Computed values

SCAN predicts that tetragonal Sn₂Pb₃Ge₅ [I4̄m2] has a volume of 31 Å³/atom.
PET-OMat-S (machine-learned potential) gives zinc-blende SnGe (under an applied pressure of 6 GPa) a volume of 27 Å³/atom.
Stillinger-Weber (force field) gives trigonal Cd₄HgSe₅ [P3m1] (+1.2% (0001) biaxial strain) a volume of 28 Å³/atom.
MACE-MPA-0 (machine-learned potential) gives orthorhombic Na₃LiZn₂S₄ [Imm2] (+0.8% uniaxial deformation along [100]) a volume of 21 Å³/atom.
MACE-MPA-0 (machine-learned potential) predicts that tetragonal NaOH [P4/nmm] has a volume of 16 Å³/atom. When NaOH (P21/m) is measured, the volume is 10.98 Å³/atom (diffraction).
rVV10 gives trigonal Zn₂SSe [P3m1] a volume of 22 Å³/atom.
GFN1-xTB (tight binding) predicts that rhombohedral Ga₂Al₃P₂As₃ [R3m] has a volume of 22 Å³/atom.
vdW-DF-cx gives VCo2Si [Fm-3m] a volume of 11 Å³/atom.
DFT-LDA predicts that PtS2 [P-3m1] has a volume of 16 Å³/atom. Experimentally, it has a volume of 18.26 Å³/atom (diffraction).
MACE-MPA-0 (machine-learned potential) gives hexagonal SiGe₃ [P6̄m2] a volume of 23 Å³/atom.
PET-OMat-S (machine-learned potential) predicts that orthorhombic Na₂ZnBr₄ [Pnma] has a volume of 31 Å³/atom. Measurements on it find a volume of 29.81 Å³/atom (diffraction).
DFT (PBE) predicts that orthorhombic SnGeSi [Imm2] (+3% uniaxial deformation along [100]) has a volume of 27 Å³/atom.
revPBE gives K4Cd2CS2 [P4/mmm] (at 2 GPa) a volume of 27 Å³/atom.
r2SCAN meta-GGA predicts that monoclinic Co₄GeSi₃ [P2₁] (under an applied pressure of 7.5 GPa) has a volume of 11 Å³/atom.
DFT (PBE) gives cubic GaP a volume of 21 Å³/atom. Experiment gives it a volume of 20.24 Å³/atom (diffraction).
MACE-MPA-0 (machine-learned potential) predicts that La2HfGeO7 [Cm] (at 5 GPa) has a volume of 13 Å³/atom.
CHGNet 0.3.0 (machine-learned potential) gives cubic SrSnO₃ a volume of 14 Å³/atom. In the lab, SrSnO3 (Pnma) shows a volume of 13.13 Å³/atom (diffraction).
SevenNet-0 (machine-learned potential) gives trigonal AlGaN₂ [P3m1] (-0.5% uniaxial deformation along [11̄00]) a volume of 11 Å³/atom.
SCAN gives cubic VMn [Pm3̄m] a volume of 12 Å³/atom. Experimentally, VMn (Pm-3m) has a volume of 12.19 Å³/atom (diffraction).
rigid-ion Morse (force field) predicts that orthorhombic Ge₃SiO₈ [Cmmm] has a volume of 9 Å³/atom.
MACE-MPA-0 (machine-learned potential) gives cubic MgCaAl₄O₈ [F4̄3m] a volume of 10 Å³/atom.
MACE-MPA-0 (machine-learned potential) gives MnP-type FeAs [Pnma] a volume of 13 Å³/atom. Measurements on it find a volume of 13.81 Å³/atom (diffraction).
PET-OMat-S (machine-learned potential) gives orthorhombic Ta₃NbP₄ [Pmm2] a volume of 16 Å³/atom.
DFT (PBEsol) predicts that L10 PtMn (remark: not the ground state) has a volume of 14 Å³/atom. As measured, PtMn (P4/mmm) has a volume of 14.66 Å³/atom (diffraction).